Computed values

Compound	Symmetry	Theory	Cell volume per atom [Å³ per atom]	measured
LaPtGe3	I4mm	SevenNet-l3i5 (machine-learned potential)	20.7	-
ZrTiPd	P4/mmm	DFT (PBEsol)	17.5	-
TeO3 (tellurium trioxide)	#167	DFT (PBEsol)	11.7	volume = 11.35 Å³/atom (diffraction)
sodium iron hydride (NaFeH3)	#194	PET-OMat-S (machine-learned potential)	10.3	-
lead tin sulfide (PbSnS3)	#62	DFT (PBEsol)	23.0	-
Ti4Co16Cu3Ni intermetallic	#215	DFT (PBEsol)	11.5	-
tantalum niobium boride (Ta3Nb3B8)	#2	HSE06 hybrid DFT	10.3	-
Cd2SeS	#65	MACE-MPA-0 (machine-learned potential)	29.6	-
TiAl	R-3m	DFT (PBEsol)	16.5	-
MgGaAlS3Te	#1	DFT (PBEsol)	24.3	-
TiP2O6F2	P-3m1	r2SCAN+D3(BJ)	12.6	-
K2SBrCl5	I4mm	WC	25.7	-
TlHfS2F	#11	DFT (PBEsol)	23.0	-
Y6GaSb2	P-62m	DFT (PBEsol)	26.7	-
Ta6Mo3W2Co intermetallic	#71	EAM (force field)	16.5	-
strontium calcium sulfide (Sr3CaS4)	#65	HSE06 hybrid DFT	26.5	-
Zr6C2N3O	#12	DFT (PBEsol)	12.1	-
AgInSe2 (silver indium diselenide)	#12	SG4	21.5	AgInSe2 (I-42d): volume = 27.00 Å³/atom (diffraction)
francium copper bromide (Fr4CuBr3)	#65	PET-MAD-S 1.6 (machine-learned potential)	48.9	-
HgZn3STe3	#38	DFT (PBEsol)	27.1	-
LaY2ScO6	Cm	r2SCAN+D3(BJ)	13.6	-
tantalum niobium silicide (Ta3Nb5Si6)	#38	r2SCAN meta-GGA	16.0	-
Sr3CaAu2O4Cl2	#6	SevenNet-l3i5 (machine-learned potential)	21.9	-
In3Ga3Se4Te2	Cm	rev-vdW-DF2	29.6	-